First-principles data

tetragonal GaAuSe2 (I-42d, no. 122) (constrained to the AgGaSe2 lattice) was studied in r2SCAN+D3(BJ), where its calculated band gap equals 0.00 eV.
rhombohedral GaIn3Mg2O8 (R-3m, no. 166) ((11-20) plane strained biaxially by -3.6%) was studied in r2SCAN+D4, where its ε(0) equals 9.0.
orthorhombic CuBa2O3 (Immm, no. 71) (under uniaxial strain of +1% in the [001] direction) was studied in HSE03, where its calculated band gap equals 0.00 eV.
Within DFT (PBEsol), AgLi2PS4 (I-42m) (+2.25% shear strain between [100] and [001]) is found to have a ΔE vs. the undeformed cell of 0.454 meV atom⁻¹ and a τ_shear of 0.336 GPa.
La2TaNb3Au4 (C222) was studied in PET-OMat-S (machine-learned potential) (remark: without LO-TO splitting), where its maximum zone-center phonon frequency (no LO-TO splitting) equals 189 1/cm.
tetragonal Cs2TeCl4I2 (I4/m, no. 87) was studied in vdW-DF3-opt2 (remark: doubtful: it includes the strain energy of another functional's geometry), where its E_f equals -1.40 eV/atom.
orthorhombic SnSrO3 (Cmcm, no. 63) (under uniaxial strain of +0.8% in the [100] direction) was studied in r2SCAN meta-GGA, where its maximum first-shell Sr–neighbour separation r_max equals 2.641 Å and its ⟨ε_⊥⟩ equals -0.131 %.
tetragonal Fr2GeCl4 (I4/mmm, no. 139) was studied in HSE06 hybrid DFT, where its E_f equals -1.55 eV/atom.
Within DD-r2SCANH, alpha-GeTe (R3m) is found to have a calculated direct band gap of 0.963 eV.
Within DFT (PBEsol), monoclinic Sc4S4TeSe (C2/m, no. 12) is found to have a cell volume per atom of 23.1 Å3/atom.
Within r2SCAN meta-GGA, NiSn (P63/mmc) (on the lattice of PtSn) is found to have a softest optical mode frequency at q = 0 (negative if unstable) of 83.04 1/cm.
rhombohedral SnMgPb2Te4 (R3m, no. 160) ((11-20) plane strained biaxially by -2%) was studied in HSE06 hybrid DFT, where its cell volume per atom equals 31.1 Å3/atom.
Within r2SCAN-L, rhombohedral GaInLa2O6 (R-3, no. 148) (remark: doubtful: the cell isn't fully relaxed) is found to have a cell volume per atom of 13.0 Å3/atom.
rhombohedral AuMg2N (R-3m, no. 166) was studied in r2SCAN meta-GGA, where its mean density of states in a window of roughly ±0.2 eV centred on E_F equals 0.166 states/eV per atom and its mean Fermi speed equals 5.908 10⁵ m/s.
ThSi2-type YSi2 (I41/amd, no. 141) was studied in HSE06 hybrid DFT, where its cell volume per atom equals 19.1 Å3/atom. Experimentally, YSi2 (P6/mmm) has a volume of 17.53 Å³/atom (diffraction).
Within rVV10, K2Na2GeO4 (C2/m) is found to have a calculated direct band gap of 0.648 eV.
rhombohedral GaIrSr2 (R3m, no. 160) was studied in r2SCAN+SOC, where its mean density of states in a window of roughly ±0.2 eV centred on E_F equals 0.658 states/eV per atom.
tetragonal SbNO (P-4, no. 81) was studied in sX-LDA, where its calculated direct band gap equals 1.982 eV.
Within r2SCAN meta-GGA, Ni3Zn3Ga (R-3m) is found to have a phonon-limited in-plane resistivity ρ_ab at 300 K of 16.31 uOhm cm, a phonon-induced electrical resistivity in the c direction at 300 K of 14.04 uOhm cm, a λ_ep of 0.258 and an electronic MFP λ_e (T = 300 K) of 9.448 nm.
Within HSEsol, orthorhombic Ru2WNbTa2 (Cmmm, no. 65) (at 20 GPa) is found to have a softest optical mode frequency at q = 0 (negative if unstable) of 116.6 1/cm.
Within WC, cubic SrBaFr2F6 (Fm-3m, no. 225) (remark: doubtful: it includes the strain energy of another functional's geometry) is found to have a mixing energy relative to FrSrF3 and FrBaF3 in the Pm-3m structure of -0.647 meV atom⁻¹.
Within HSE06 hybrid DFT, MgCd3S4 (P-43m) is found to have a calculated direct band gap of 2.699 eV.
Within PET-OMAD-S (machine-learned potential), Mg2AuAg (Fm-3m) (started as I4/mmm) is found to have a relative energy E_rel (reference: Fm-3m structure) of -0.13 meV atom⁻¹.
orthorhombic MoTiGe4 (F222, no. 22) was studied in r2SCAN meta-GGA, where its crystallographic density D_x equals 7.753 g/cm^3, its mean nearest-neighbour (NN) spacing equals 2.586 Å, its lattice parameter a equals 4.896 Å, its lattice parameter b equals 8.716 Å, its length of lattice vector c equals 8.720 Å and its ⟨d⟩ from the Mo site to its 10 NNs equals 2.772 Å.